DFT results

Within G0W0 from r2SCAN, scheelite-type SrMoO4 [I41/a] (on the r2SCAN structure) is found to have a computed energy band gap of 6.23 eV.

In the lab, Bi2WO6 (Pca21) shows a = 5.434, b = 16.426, c = 5.456 Å (powder XRD, on the paper's own axes). Bi2WO6 [Pca21] was studied in HSE06+D3, where its unit-cell parameter a equals 5.401 angstrom, its lattice parameter b equals 16.346 angstrom and its unit-cell edge length c equals 5.406 angstrom.

Measurements on CuBr (F-43m) find a highest zone-centre phonon of 138 cm⁻¹ (single crystal, 80 K, Raman). Within vdW-DF2, zinc blende CuBr (remark: without LO-TO splitting) is found to have a maximum zone-center phonon frequency (no LO-TO splitting) of 92 1/cm.

In the lab, B6P (R-3m) shows a = 5.984, c = 11.85 Å (rhombohedral). B6P [R-3m] was studied in PBEsol, where its unit-cell parameter a equals 5.969 angstrom and its unit-cell edge length c equals 11.788 angstrom.

In the lab, Pb2MnO4 (P-421c) shows a = 12.773, c = 5.142 Å (diffraction). Pb2MnO4 [P-421c] was studied in LAK, where its unit-cell parameter a equals 13.110 angstrom and its unit-cell edge length c equals 5.204 angstrom.

Experimentally, NaI (Fm-3m) has a longitudinal speed of sound of 2.72 km/s (298 K), a transverse speed of sound of 1.518 km/s (NaCl structure, polycrystal, derived from elastic constants and density, VRH average) and a Debye temperature of 164 K (rocksalt, calorimetric, low-temperature limit). Within AM05, NaI [Fm-3m] is found to have a longitudinal velocity of sound of 2.62 km s⁻¹, a transverse speed of sound of 1.50 km s⁻¹ and a θ_Debye of 151 K.

Within LDA, perovskite KCoF3 [Pm-3m] (remark: the highest polar mode's) is found to have an ωTO(Γ) of 486 1/cm.

When CuAlSe2 (I-42d) is measured, the volume is 21.54 Å³/atom (diffraction). chalcopyrite CuAlSe2 [I-42d] was studied in vdW-DF2, where its atomic volume equals 24.1 Å³/atom.

hexagonal VB2 was studied in rVV10, where its net magnetic moment μ equals 0.00 Bohr magnetons per atom.

pyrite FeS2 [Pa-3] was studied in r2SCANh, where its computed energy band gap equals 2.15 eV.

BaSO4 [Pnma] was studied in RPBE (remark: from a calculation that gave no moduli), where its C11 equals 65.0 GPa, its C12 equals 30.2 GPa, its C13 equals 29.9 GPa, its C33 equals 70.5 GPa, its C44 equals -1.3 GPa and its C66 equals 11.6 GPa.

hexagonal Laves phase NbFe2 was studied in BLYP, where its atomic volume equals 13.6 Å³/atom.

Experimentally, HfRh3 (Pm-3m) has a = 3.911 Å (Cu3Au type). Cu3Au-type HfRh3 was studied in revPBE+D3, where its unit-cell parameter a equals 3.892 angstrom.

Within B3LYP, Li2GeO3 [Cmc21] is found to have a C33 of 141 GPa, a C44 of 56.7 GPa and a C66 of 39.1 GPa.

Within vdW-DF2, L12 CrPt3 [Pm-3m] is found to have a heat of formation of -0.23 eV per atom.

Measurements on CsDyZnTe3 (Cmcm) find a band gap of 2.12 eV (orthorhombic, approximate). CsDyZnTe3 [Cmcm] was studied in r2SCAN, corrected for spin-orbit coupling (remark: 4f levels left out), where its computed energy band gap equals 1.53 eV.

Experimentally, DyVO4 (I41/amd) has a C66 of 15 GPa. Within AM05, DyVO4 [I41/amd] is found to have a C33 of 318 GPa, a C44 of 46.0 GPa and a C66 of 18.8 GPa.

Measurements on AlP (F-43m) find a zone-centre TO phonon of 439 cm⁻¹ (sphalerite, 298 K). zinc blende AlP was studied in HSEsol, where its ωTO(Γ) equals 448 1/cm.

Measurements on ZnGeN2 (Pna21) find a volume of 11.40 Å³/atom (diffraction). orthorhombic ZnGeN2 [Pna21] was studied in PBEsol, where its atomic volume equals 11.3 Å³/atom.

Experiment gives MgSiP2 (I-42d) a volume of 20.65 Å³/atom (diffraction). chalcopyrite MgSiP2 [I-42d] was studied in PBE0, where its atomic volume equals 20.8 Å³/atom.

Within AM05, CaAl4O7 [C2/c] is found to have a computed minimum vertical gap between the valence and conduction bands of 4.23 eV.

In experiments on Y3Sc2Al3O12 (Ia-3d), the volume is 11.55 Å³/atom (diffraction). Y3Sc2Al3O12 garnet was studied in HSEsol, where its atomic volume equals 11.4 Å³/atom.

As measured, KCl (Fm-3m) has a zone-centre TO phonon of 143 cm⁻¹ (table mostly at 300 K). rock salt KCl [Fm-3m] was studied in optB88-vdW, where its ωTO(Γ) equals 152 1/cm.

Experiment gives TaCl4 (C2/m) a formation enthalpy of -705 kJ/mol (monoclinic, 298 K). Within BEEF-vdW, with its ensemble's spread, TaCl4 [C2/m] is found to have a heat of formation of -1.44 eV per atom.

Experimentally, MnB (Pnma) has a volume of 8.59 Å³/atom (300 K, diffraction). Within BEEF-vdW, FeB-type MnB [Pnma] is found to have an atomic volume of 8.4 Å³/atom.

In experiments on TbPO4 (I41/amd), the volume is 12.18 Å³/atom (diffraction). Within rVV10, TbPO4 [I41/amd] is found to have an atomic volume of 12.4 Å³/atom.

Within vdW-DF3-opt2, Li2B4O7 [I41cd] is found to have a bulk modulus of 40 GPa.

Within PBEsol, SrGa2S4 [Fddd] is found to have a heat of formation of -1.21 eV per atom.

Experimentally, Na2Ta4O11 (R-3c) has a band gap of 4.1 eV (powder, UV-vis diffuse reflectance). natrotantite (Na2Ta4O11) (on the r2SCAN structure) was studied in HSE06 with spin-orbit coupling, where its computed energy band gap equals 4.91 eV.

As measured, NH6AsO4 (I-42d) has a = 7.699 Å (298 K). KDP-type NH6AsO4 was studied in rev-vdW-DF2, where its unit-cell parameter a equals 7.618 angstrom and its unit-cell edge length c equals 7.817 angstrom.

MgBr2 [P-3m1] was studied in r2SCAN+rVV10, where its atomic volume equals 26.5 Å³/atom.

TlBiTe2 [R-3m] was studied in HSE06, where its atomic volume equals 35.3 Å³/atom.